Simulation summary

formula, symmetry, functional, remark, result, expt.
Ta5Ge3, I4/mcm, BEEF-vdW, -, unit-cell edge length a 6.668 Å; c 12.103 Å, "a = 6.599, c = 12.01 Å (α)"
wurtzite BeO, -, GGA-PBEsol, -, unit-cell edge length a 2.693 Å; c 4.373 Å, "a = 2.69, c = 4.39 Å (wurtzite, 293 K)"
orthorhombic ZnSiN2, Pna21, OFR2, -, unit-cell edge length a 5.241 Å; cell parameter along the b axis 6.245 Å; c 5.033 Å, "a = 5.246, b = 6.28, c = 5.022 Å (powder XRD, on the paper's own axes)"
hexagonal YSi2, -, GGA-PBE, -, unit-cell edge length a 4.103 Å; c 3.955 Å, "a = 3.83, c = 4.14 Å (diffraction)"
FeSi-type OsSi, P213, vdW-DF3-opt2, -, unit-cell edge length a 4.776 Å, a = 4.728 Å (powder)
cubic perovskite BaIrO3, -, rVV10, -, unit-cell edge length a 4.086 Å, a = 4.101 Å (diffraction)
fluorite CdF2, Fm-3m, GGA-PBEsol, -, unit-cell edge length a 5.383 Å, a = 5.39 Å (cF12)
h-YMnO3, P63cm, r2SCAN meta-GGA, -, unit-cell edge length a 6.116 Å; c 11.442 Å, "a = 6.148, c = 11.443 Å (diffraction)"
BiCu3O2(SeO3)2Cl, Pmmn, HSEsol, -, unit-cell edge length a 6.293 Å; cell parameter along the b axis 9.571 Å; c 7.207 Å, "a = 6.354, b = 9.63, c = 7.22 Å (diffraction, on the paper's own axes)"
Ca10Ge16B6O51, Pba2, revPBE+D3, -, unit-cell edge length a 15.202 Å; cell parameter along the b axis 26.507 Å; c 4.748 Å, -
Cu2SnS3, Cc, OFR2, -, unit-cell edge length a 6.611 Å; cell parameter along the b axis 11.450 Å; c 6.638 Å; beta 109.65 °, "a = 6.653, b = 11.537, c = 6.665 Å (single crystal, single-crystal X-ray diffraction, on the paper's own axes)"
Ba2SmInSe5, Cmc21, r2SCAN meta-GGA, -, unit-cell edge length a 4.323 Å; cell parameter along the b axis 19.123 Å; c 13.450 Å, "a = 4.287, b = 18.805, c = 13.25 Å (153 K, diffraction, on the paper's own axes)"
beta-NiGa, -, r²SCANh, -, unit-cell edge length a 2.869 Å, a = 2.892 Å (diffraction)
Pb2O3, P21/c, revTPSS, -, unit-cell edge length a 7.594 Å; cell parameter along the b axis 5.694 Å; c 7.861 Å; beta 112.94 °, -
livingstonite HgSb4S8, -, LAK, -, unit-cell edge length a 22.369 Å; cell parameter along the b axis 4.440 Å; c 30.788 Å; beta 103.91 °, -
GaNb4S8, F-43m, MS2, -, unit-cell edge length a 10.009 Å, a = 10.02 Å (X-ray diffraction)
Ti2AlC MAX phase, P63/mmc, AM05, -, unit-cell edge length a 3.032 Å; c 13.651 Å, "a = 3.056, c = 13.623 Å"
B2 TiOs, -, optB88-vdW, -, unit-cell edge length a 3.091 Å, a = 3.077 Å (B2)
dhcp La, P63/mmc, AM05, -, unit-cell edge length a 3.681 Å; c 11.776 Å, "a = 3.762 Å (α, hexagonal, 293 K)"
GaP, -, PBE+D3, -, unit-cell edge length a 5.446 Å, "a = 5.447 Å (cubic, 77 K)"
half-Heusler MnPtSn, -, r²SCAN0, -, unit-cell edge length a 6.237 Å, a = 6.264 Å (polycrystal)
Li2PbGeS4, I-42m, PBE+D3, -, unit-cell edge length a 6.474 Å; c 7.732 Å, "a = 6.522, c = 7.76 Å"
c-Zr3N4, I-43d, r²SCAN+D4, -, unit-cell edge length a 6.757 Å, a = 6.74 Å (powder)
gillespite (BaFeSi4O10), -, revPBE+D3, D3 may have made this false, unit-cell edge length a 7.568 Å; c 16.252 Å, "a = 7.516, c = 16.077 Å (diffraction)"